First-principles data

## Ni2Ca3N3 (space group #139)
r2SCAN results
volume per atom: 15.1 A^3/atom

## Os4SrSb12 (space group #204)
r2SCAN results
volume per atom: 24.3 A^3/atom

## FeCuSmBaO5 (space group #99)
r2SCAN results
volume per atom: 13.1 A^3/atom

## Ni3V2P3 (space group #38)
r2SCAN results
volume per atom: 12.6 A^3/atom

## NaCdN3O6 (space group #146)
r2SCAN results
volume per atom: 13.5 A^3/atom

## Ag3TaHf2Lu2 (space group #129)
r2SCAN results
volume per atom: 20.9 A^3/atom

## ordered Mg0.5Cd0.5Ag (space group #225)
r2SCAN results
volume per atom: 18.3 A^3/atom
lab value: volume 18.29 Å³/atom (diffraction)

## AgI (space group #186)
r2SCAN+rVV10 results
volume per atom: 31.8 A^3/atom
lab value: AgI (P6mm): volume 34.45 Å³/atom (diffraction)

## MnLiF3 (space group #161)
r2SCAN+U results
volume per atom: 11.0 A^3/atom

## Pb5O9C2 (space group #14)
r2SCAN+rVV10 results
volume per atom: 17.5 A^3/atom

## HgXe3 (space group P63/mmc)
r2SCAN+D4 results
volume per atom: 75.0 A^3/atom

## alpha2-GaTi3
r2SCAN results
volume per atom: 16.2 A^3/atom
lab value: volume 16.54 Å³/atom (diffraction)

## AlRu2Si2 (space group #164)
r2SCAN results
volume per atom: 14.3 A^3/atom

## NbSbO4 (space group #15)
HSE06 results
volume per atom: 13.7 A^3/atom
lab value: NbSbO4 (Pna21): volume 13.47 Å³/atom (diffraction)

## Zr3TaCN3 (space group Pm-3m)
r2SCAN results
volume per atom: 11.9 A^3/atom

## Al(HF2)F2 (space group Cccm)
r2SCAN results
volume per atom: 10.2 A^3/atom